Computed values

compound	symmetry	system	theory	remark	result	lab value
D019 AlZr3	-	-	r2SCAN	-	cell length a 6.201 Å; c lattice constant 5.061 Å; mass density 5.925 g/cm³; average nearest-neighbour interatomic distance 3.016 Å; shortest interatomic distance 2.999 Å	AlZr3 (Pm-3m): density 5.971 g/cm³ (X-ray density)
A-type lanthana	-	(0001)-oriented surface, 18.1 Å slab	PBEsol	-	γ_surf 0.8 J/m2	-
2H-tungsten disulphide	-	ultrathin sheet, 4 layers thick	r2SCAN+D3(BJ)	-	energy of cleavage 0.5 J/m2	-
orthorhombic AlAg3	No. 59	-	PBEsol	-	electronic DOS in a window of about ±0.2 eV centered on the Fermi energy 0.298 states/eV per atom	-
In3GaSbP3	R3m	-	PET-OMat-S (machine-learned potential)	-	cell volume per atom 27 Å³/atom	-
TiNbSi2	Immm	As substituting for Si, under +0.5% of biaxial strain in the (001) plane (on the ordered crystal's own axes), 6.25% As	PBEsol	-	electronic DOS in a window of about ±0.4 eV centered on the Fermi energy 0.518 states/eV per atom	-
alpha-quartz SiO2	P3221	neutral Cu interstitial, 27-atom cell	PBEsol	-	total magnetization of the cell 1 Bohr magnetons; maximum spin magnetic moment on a single atom 0.238 Bohr magnetons	-
cubic Na4BrCl3	No. 221	-	PBEsol	-	cell volume per atom 23 Å³/atom	-
Tl3NbSe4	I-43m	Mo substituting for Nb, 1 in 4	r2SCAN	doubtful: it includes the strain energy of another functional's geometry	substitution energy E_sub 2.1 eV	-
thortveitite (scandium disilicate)	-	(110)-oriented surface, 15.4 Å slab	LDA	doubtful: it includes the strain energy of another functional's geometry	γ_surf 1.3 J/m2	-
Mo2SSe3	Pmn21	-	rev-vdW-DF2	-	cell volume per atom 20 Å³/atom	-
cubic platinum (Pt)	No. 225	-	PBE	-	polycrystalline P-wave velocity 3.939 km s⁻¹; polycrystalline transverse sound velocity 1.617 km s⁻¹; Debye temperature from elastic wave velocities 218.0 K	longitudinal speed of sound 3.96 km/s (polycrystal, 293 K), transverse speed of sound 1.79 km/s (ultrasonic), Debye temperature 225 K (fcc, 298 K)
β-SnF2	P212121	(001) surface, 12.3 Å film	PBEsol	-	γ_surf 0.1 J/m2	-
trigonal Sn4SiGe3	No. 156	B replacing Si, ε_biaxial = +3%, strain plane (0001) in the ordered-cell basis, doping level 1/4	PBEsol	-	cell length a 4.414 Å; c lattice constant 13.83 Å; average distance from the impurity site to the 4 nearest atoms 2.384 Å; ΔV_atom/V_atom -0.816 %	-
trigonal AlInN2	No. 156	Cd replacing Al, 1-in-9 replacement	MACE-MPA-0+D3(BJ) (machine-learned potential)	-	substitution energy E_sub 3.9 eV	-
cubic scandium mononitride	-	neutral Sc vacancy, supercell of 32 atoms	PBE	-	maximum spin magnetic moment on a single atom 0.098 Bohr magnetons	-
barium telluride (BaTe)	-	slab cut parallel to the (110) plane, roughly 10 Å in thickness, outermost Ba sites occupied by Ca	PBEsol	-	ionization potential (IP) 4.7 eV	-
GeSiO4	Cmmm	(100) surface, 12.3 Å film	HSE06@PBE	-	E_vac − E_CBM 5.0 eV	-
orthorhombic AlInSc2N4	No. 47	-	PBE	-	cell length a 3.131 Å; cell parameter along the b axis 4.519 Å; c lattice constant 6.343 Å	-
hexagonal Co2PBr	No. 187	-	PBEsol	doubtful	electronic DOS in a window of about ±0.2 eV centered on the Fermi energy 0.483 states/eV per atom	-
orthorhombic CsNC	No. 38	(010)-oriented surface, 8.6 Å slab	MACE-MPA-0 (machine-learned potential)	-	γ_surf 0.2 J/m2	-
auricupride (AuCu3)	-	(111)-oriented surface, 4.4 Å slab	EAM (force field)	-	γ_surf 1.3 J/m2	-
Ga2BSbAs2	P3m1	(11-20) surface, 7.8 Å film	r2SCAN+D3(BJ)-ATM	-	ionization potential (IP) 5.1 eV	-
quartz-type germania	-	-	LDA	-	cell volume per atom 13 Å³/atom	volume 13.54 Å³/atom (298 K, diffraction)
BaSrZrTiO6	Pmmm	-	optB88-vdW+U	-	calculated bandgap 2.6 eV	-
rhombohedral BiSb3	No. 160	Ga replacing Sb (next to 6 Sb), 1-in-21 replacement	PBEsol	-	substitution energy E_sub 0.3 eV	-
orthorhombic ZnMgO2	No. 31	neutral interstitial Zn, 32 atoms per supercell, pure elements as reference	PBE+D3(BJ)	doubtful: it includes the strain energy of another functional's geometry	defect formation enthalpy ΔH_f 3.4 eV	-
tetragonal Ti2PbSrO6	No. 99	Bi replacing Ti (site 2 of 2), doped with 25% bismuth	PBE	doubtful: the moment doesn't fit the electron count, so bands are partly filled on this k-mesh	calculated largest gap near E_F 0.750 eV; calculated HOMO-LUMO energy gap ΔE_HL 0.000 eV	Pb0.5Sr0.5TiO3 (alloy): optical gap 3.55 eV (film)
tetragonal TiW2Ta2C5	No. 139	(110)-oriented surface, 8.8 Å slab	r2SCAN	-	calculated bandgap 0.0 eV	-
TiTaCo8Cu2	R3m	-	PBE	-	electronic DOS in a window of about ±0.4 eV centered on the Fermi energy 1.234 states/eV per atom; spin polarisation in the vicinity of the Fermi level -48.42 %; maximum spin magnetic moment on a single atom 0.981 Bohr magnetons	-
orthorhombic SnTiBa2O6	No. 38	Zr replacing Ti, 1-in-4 replacement	PET-OMAD-S+D3(BJ) (machine-learned potential)	-	substitution energy E_sub -0.9 eV	-
Sr2OS	R-3m	(11-20) surface, 5.9 Å film	PBE	-	γ_surf 0.8 J/m2	-